According to PBEsol, Ti5C2N3 (Immm) has a DOS near EF (about ±0.2 eV) of 0.348 states/eV per atom, a polycrystalline shear modulus in the Voigt-Reuss-Hill approximation of 209.6 GPa, a Young's modulus (Voigt–Reuss–Hill average) of 505.9 GPa, a Poisson's ratio νH in the Hill approximation of 0.207, a polycrystalline longitudinal sound velocity of 10.32 km s⁻¹ and a polycrystalline transverse sound velocity of 6.275 km s⁻¹. In experiments on Ti5C2N3 (alloy, Fm-3m), the Young's modulus is 459 GPa (298 K, sound velocity) and the Poisson's ratio is 0.212 (298 K, sound velocity). In experiments on TiC0.40N0.60 (alloy, Fm-3m), the shear modulus is 199 GPa (296 K, surface Brillouin scattering).
According to AM05, Mo3Ru3AgAl intermetallic (Pmm2) ([010]–[001] shear strain: +3%) has a DOS near EF (about ±0.2 eV) of 0.962 states/eV per atom.